Calculated properties

We ran DFT (LDA) on Cs2In2(Te4O10)(TeO3)2 in P-1 and found that its calculated band gap is 2.98 eV.

When Rb2Cu2TiS4 in P4_2/mcm, no. 132 is calculated with revPBE+D3, the calculated band gap is 1.65 eV. Experimentally, Rb2Cu2TiS4 (P42/mcm) has a band gap of 2.19 eV (optical absorption).

We ran B3LYP on rhombohedral CsGeCl3 in R3m (remark: it relaxed far from the starting structure) and found that its calculated band gap is 4.02 eV.

We ran r2SCANh on Ba2HgS5 in Pnma (on the r2SCAN+rVV10 structure) and found that its calculated band gap is 2.57 eV.

When BaY2ZnO5 in Pnma is calculated with PBE0, the calculated band gap is 5.48 eV.

When beta-K2SO4 is calculated with DFT-HSE06, the calculated band gap is 7.14 eV.

We ran DFT-HSE06 on Cs2Cd3Te4 in Ibam, no. 72 (on the r2SCAN+rVV10 structure) and found that its calculated band gap is 2.49 eV. Experiment gives Cs2Cd3Te4 (Ibam) a band gap of 2.45 eV (single crystal, direct, undoped).

We ran rVV10 on wurtzite-stannite Cu2CdSiS4 and found that its calculated band gap is 0.76 eV. Measurements on it find a band gap of 2.45 eV (wurtz-stannite, 300 K, indirect).

We ran PBE0 on Pb3BiV3O12 in Cc and found that its calculated band gap is 4.58 eV.

We ran LAK on Ba2ZnWO6 in Fm-3m and found that its calculated band gap is 3.62 eV.

We ran RPBE on La3CuGeSe7 in P6_3, no. 173 and found that its calculated band gap is 1.26 eV. In the lab, La3CuGeSe7 (P63) shows a band gap of 2.0 eV (hexagonal, approximate value).

We ran HSE06, corrected for spin-orbit coupling on wittichenite BiCu3S3 and found that its calculated band gap is 1.35 eV. Measurements on it find an optical gap of 1.2 eV (direct forbidden Tauc fit, optical absorption).